According to MACE-MPA-0 (machine-learned potential), YScO3 [Imma] has an average volume per atom of 12.9 Å³ per atom. According to DFT (LDA), an atomically thin sheet of hafnium tin selenide HfSnSe₄ (on the lattice of HfSnS4) (remark: doubtful) has an electron work function of 5.81 eV. According to DFT (LDA), monoclinic GeNi₃PtSi₃ [Pm, no. 6] has a formation energy per atom of -0.57 eV atom⁻¹. According to DFT-r2SCAN, Zn2SeTe [Pm] (-0.75% biaxial strain in the (001) plane) has an electron effective mass of 0.12 mₑ. At the DFT-PBE level, In2Ga3AlSb6 [P3m1] shows a formation energy per atom of -0.13 eV atom⁻¹. At the DFT-PBEsol level, MnFe2Pt4Ni5 [Pmmm] shows a formation energy per atom of -0.19 eV atom⁻¹. In the lab, NbAs (I41md) shows a density of 7.93 g/cm³ (tetragonal) and a = 3.452, c = 11.673 Å (tetragonal NbAs-type, 300 K, powder XRD). At the DFT-r2SCAN level, tetragonal niobium arsenide NbAs [I4₁md, no. 109] shows a density ρ of 7.931 g/cm³, an average nearest-neighbor distance ⟨dNN⟩ of 2.623 angstrom, a lattice parameter along the a axis of 3.456 angstrom, a c-axis length of 11.77 angstrom and an average nearest-neighbor distance at the 6-coordinate Nb site of 2.627 angstrom. According to WC, Al [Im-3m] has a density of electronic states g(E) within roughly 0.2 eV on either side of the Fermi level of 0.428 states/eV per atom. In the lab, LiI (Fm-3m) shows a highest zone-centre phonon of 144 cm⁻¹ (film, far-infrared transmission). At the DFT-r2SCAN level, cubic lithium iodide LiI [Fm-3m, no. 225] (at 2 GPa) (remark: without LO-TO splitting) shows a highest phonon wavenumber at q = 0 (without LO–TO splitting) of 177 1/cm. According to PBE+U, Cr2BiCo3O8 [R-3m] has a formation energy per atom of -1.49 eV atom⁻¹. At the HSE06@PBE level, orthorhombic ordered Sn₀.₃Si₀.₇ [Imm2, no. 44] (remark: doubtful: the step to a band edge, which was taken from another method's bands, may not hold here) shows a calculated band gap of 0.82 eV. At the SevenNet-l3i5+D3(BJ) (machine-learned potential) level, Cs3MgCl5 [I4/mcm] (remark: without LO-TO splitting) shows a highest phonon wavenumber at q = 0 (without LO–TO splitting) of 371 1/cm. At the LAK level, monoclinic ordered Hf₀.₅Zr₀.₅N [C2/m, no. 12] (remark: doubtful: it includes the strain energy of another functional's geometry) shows a formation energy per atom of -1.82 eV atom⁻¹. According to DFT-PBE, tetragonal O₆TeW [P4mm, no. 99] has an average volume per atom of 14.5 Å³ per atom. At the DFT-PBE level, tetragonal La₂CrGa₁₀ intermetallic [I4/mmm, no. 139] shows a net spin moment of 0.20 μB/atom. At the DFT-PBE level, monoclinic indium gallium phosphide InGa₅P₆ [Cm, no. 8] shows a directionally averaged hole effective mass (harmonic mean) of 0.194 mₑ, a Voigt–Reuss–Hill shear modulus of 46.33 GPa, an isotropic Young's modulus in the Voigt–Reuss–Hill (VRH) scheme of 114.7 GPa, a Poisson's ratio (Hill) of 0.238 and a calculated Vickers hardness (empirical relation) of 6.996 GPa. According to rigid-ion Morse (force field), monoclinic O₄SiTi [P2, no. 3] (remark: without LO-TO splitting) has a highest phonon wavenumber at q = 0 (without LO–TO splitting) of 1028 1/cm. According to GFN1-xTB (tight binding), Ti [P6/mmm] (+1% uniaxial strain along [11-20]) has a strain energy Es of 1.224 meV atom⁻¹ and a uniaxial stress (tension positive) of 1.613 GPa. According to PBE+U, orthorhombic cesium manganese thallium oxide CsMnTlO₃ [Cmcm, no. 63] has an average volume per atom of 20.4 Å³ per atom. At the revPBE level, monoclinic titanium tantalum niobium nitride TiTaNbN₃ [C2/m, no. 12] shows a calculated band gap of 0.00 eV. At the DFT-PBEsol level, monoclinic AuS₂Sb [C2/m, no. 12] (at 4 GPa) (remark: doubtful) shows an average volume per atom of 19.4 Å³ per atom. In experiments on AlLaO3 (Pm-3m) at ambient pressure, the volume is 11.08 Å³/atom (diffraction). According to PBEsol+D3, cubic AlLaO₃ [Pm-3m, no. 221] (at 3 GPa) has an average volume per atom of 10.5 Å³ per atom. According to DFT-PBEsol, orthorhombic CN₄Ta₂W₃ [Amm2, no. 38] has a lattice parameter along the a axis of 2.852 angstrom, a b lattice parameter of 2.893 angstrom, a c-axis length of 25.05 angstrom, a density ρ of 15.77 g/cm³, an average nearest-neighbor distance ⟨dNN⟩ of 2.190 angstrom and a shortest C–neighbor distance in the first coordination shell of 2.194 angstrom. In the lab, AsGa (cubic, F-43m) shows a band gap of 1.42 eV (direct). At the HSE06@PBE level, wurtzite AsGa shows a calculated smallest valence-to-conduction band gap at the same k-point of 1.116 eV. At the PET-OMAD-S (machine-learned potential) level, MoWN2 [P3m1] shows an average volume per atom of 9.9 Å³ per atom. Experimentally, N4Si3 (phase not stated) has a static permittivity of 7 (298 K). At the DFT-PBEsol level, willemite-II N₄Si₃ shows an ε(0) of 9.5. At the DFT-PBE level, rhombohedral indium gallium oxide InGaO₃ [R32, no. 155] (-1.5% biaxial strain in the (10-10) plane) shows an ε(0) of 15.2. According to SevenNet-l3i5 (machine-learned potential), VCo2NiSi2 [Pmn21] has an average volume per atom of 11.7 Å³ per atom. According to DFT-r2SCAN, rhombohedral ordered KCl₀.₅Br₀.₅ [R-3m, no. 166] (+1% biaxial strain in the (0001) plane) has a strain energy Es of 0.377 meV atom⁻¹ and a direction-averaged in-plane stress σip (positive for tension) of 0.237 GPa. According to DFT-PBEsol, TiNbO4 [P-421m] has a formation energy per atom of -2.91 eV atom⁻¹. At the DFT-PBE level, hexagonal Dy₂FeSn₃ intermetallic [P6₃/mmc, no. 194] shows an average volume per atom of 23.2 Å³ per atom. According to DFT (LDA), delta-NW [P-6m2, no. 187] (-1.5% uniaxial strain along [11-20]) has a density of electronic states g(E) within roughly 0.2 eV on either side of the Fermi level of 0.518 states/eV per atom and an average vF of 7.065 10⁵ m/s.